First-principles data

Formula & Symmetry & System & Method & Remark & Result & experiment \\
\hline
BiVS$_{4}$ & P2/m, #10 & -0.75% strain applied along the [010] axis & PBE+D3(BJ) & - & a 5.275 Å; length of lattice vector b 3.480 Å; unit-cell parameter c 6.589 Å; theoretical density 5.340 g/cm³; ⟨d$_{NN}$⟩ 2.417 Å; minimum first-shell distance around Bi 2.718 Å & - \\
HfTiV$_{2}$N$_{4}$ & P2/m, #10 & biaxially strained by +1% in the (001) plane & MACE-MPA-0 (machine-learned potential) & - & average volume per atom 10 Å^3/atom & - \\
Sc$_{5}$SbSe$_{9}$ & - & two-dimensional (2D) nanosheet & PBEsol & - & ⟨d$_{NN}$⟩ 2.635 Å; geometric thickness (center to center of the outermost atoms) 6.486 Å; a 3.841 Å; length of lattice vector b 20.05 Å; average of the 6 shortest interatomic distances from the Sc site 2.706 Å & - \\
Hg$_{4}$SnGeSe$_{8}$ & C2, #5 & +3.6% strain applied along the [010] axis & PET-OMAD-S (machine-learned potential) & - & average volume per atom 27 Å^3/atom & - \\
SnMoSe4 & P-6m2 & +2.25% biaxial strain in the (0001) plane, other dimensions held & r2SCAN & - & calculated VBM–CBM gap 0.0 eV & - \\
HfMoN$_{2}$ & P$\bar{6}$m2, #187 & - & PBEsol & - & a 2.975 Å; unit-cell parameter c 5.502 Å; theoretical density 11.91 g/cm³; ⟨d$_{NN}$⟩ 2.178 Å & - \\
Sb4Se3Te3 & - & sheet, +3% biaxial strain in its plane & r2SCAN & - & ⟨d$_{NN}$⟩ 2.839 Å; geometric thickness (center to center of the outermost atoms) 7.097 Å; minimum first-shell distance around Te 2.876 Å; longest center-to-vertex distance in the Te coordination polyhedron 3.301 Å & - \\
carbon dioxide (CO$_{2}$) & Ima2, #46 & - & PBE+D3(BJ) & - & average volume per atom 9 Å^3/atom & CO2 (Pa-3): volume = 14.82 Å³/atom (150 K, diffraction) \\
Cd$_{4}$HgTe$_{5}$ & I$\bar{4}$, #82 & biaxially strained by +2% in the (001) plane & PBEsol & - & E$_{strain}$ 3.283 meV/atom; average of the two in-plane principal stresses (tension taken as positive) 0.758 GPa & - \\
GaAl$_{2}$PAs$_{2}$ & P3m1, #156 & - & LDA & - & average electron effective mass 0.08 mₑ & - \\
HfVNb2N4 & P2/m & +1.6% biaxial strain in the (100) plane & PBE & - & average volume per atom 11 Å^3/atom & - \\
Hf$_{2}$CrN$_{3}$ & P$\bar{3}$m1, #164 & biaxially strained by +4.5% in the (0001) plane & PBE & doubtful & spin polarization ratio near the Fermi energy -12.71 % & - \\
NbW$_{2}$MoSe$_{8}$ & Pmm2, #25 & +2% strain applied along the [001] axis & r2SCAN+rVV10 & doubtful: the average over energy may be far from the value at the Fermi level itself, and can even change the other way & density of states within about 0.4 eV of the Fermi energy 0.249 states/eV per atom & - \\
HfPt$_{2}$SSe$_{5}$ & - & two-dimensional (2D) nanosheet, uniaxial strain of +1% parallel to the shortest primitive vector & PBE & - & a 3.766 Å; length of lattice vector b 18.64 Å; ⟨d$_{NN}$⟩ 2.524 Å; geometric thickness (center to center of the outermost atoms) 3.183 Å; minimum first-shell distance around Hf 2.528 Å; longest center-to-vertex distance in the Hf coordination polyhedron 2.757 Å & - \\
In2Ga3As5 & R3m & +1.5% biaxial strain in the (0001) plane, other dimensions held & PET-MAD-S 1.6+D3(BJ) (machine-learned potential) & - & E$_{strain}$ 4.876 meV/atom; average of the two in-plane principal stresses (tension taken as positive) 2.051 GPa & - \\
MnZnAsF & P3m1, #156 & at 6 GPa & PBEsol & - & average volume per atom 17 Å^3/atom & - \\
FeNi & Pm$\bar{3}$m, #221 & - & PBEsol & - & theoretical density 8.625 g/cm³; ⟨d$_{NN}$⟩ 2.429 Å; a 2.804 Å; minimum pair distance r$_{min}$ around Ni sites 2.429 Å & FeNi (tetrataenite, P4/mmm): density = 8.28 g/cm³ \\
NaScBi$_{2}$Sb$_{2}$ & Amm2, #38 & - & PET-MAD-S 1.6 (machine-learned potential) & - & average volume per atom 28 Å^3/atom & - \\
Cd$_{2}$HgTe$_{3}$ & C222, #21 & biaxially strained by +3% in the (001) plane & PBE & - & average volume per atom 37 Å^3/atom & - \\
Li$_{2}$TaNbO$_{6}$ & Fm$\bar{3}$m, #225 & - & PBE & - & average electron effective mass 0.41 mₑ & - \\
SnZnSSe & - & sheet, +1% uniaxial strain in its plane, at right angles to a shortest lattice vector & PET-MAD-S 1.6 (machine-learned potential) & doubtful: it relaxed to a cell whose proportions differ from the given one's by over 8% & E$_{strain}$ 0.111 meV/atom; uniaxial stress (tension positive) 0.064 N/m & - \\
SrGaNO$_{2}$ & P4/mmm, #123 & - & AM05 & - & density of states within about 0.2 eV of the Fermi energy 1.020 states/eV per atom & - \\
Ag2InScO4 & P-3m1 & +2% biaxial strain in the (0001) plane & r2SCAN+rVV10 & - & calculated VBM–CBM gap 1.2 eV & - \\
MnFe$_{2}$PtNi$_{8}$ & Pmm2, #25 & - & PBEsol & - & net magnetic moment μ 1.2 μ_B/atom & - \\